Computed values

Crystal	Space group	Method	Remark	Result	observed
BaSrMn2O6	P4/mmm	PBEsol	not the ground state	crystal density 6.293 g cm⁻³; mean NN distance 2.069 Å; a-axis lattice constant 3.848 Å; length of lattice vector c 7.680 Å; average distance from the Mn site to its 6 nearest neighbors 1.923 Å	-
half-Heusler LuNiSb	F-43m	PBEsol	-	crystal density 9.983 g cm⁻³; mean NN distance 2.678 Å; a-axis lattice constant 6.184 Å; average distance from the Lu site to its 4 nearest neighbors 2.678 Å	a = 6.219 Å (diffraction)
SiSe2	Pa-3	PBEsol	-	crystal density 5.381 g cm⁻³; mean NN distance 2.507 Å; a-axis lattice constant 6.123 Å; average distance from the Se site to its 3 nearest neighbors 2.507 Å	SiSe2 (phase not stated): density = 3.665 g/cm³
NbAlPb2O6	P4/mmm	PBEsol	-	crystal density 8.634 g cm⁻³; mean NN distance 2.082 Å; a-axis lattice constant 3.942 Å; length of lattice vector c 7.800 Å; average distance from the Al site to its 6 nearest neighbors 1.955 Å	-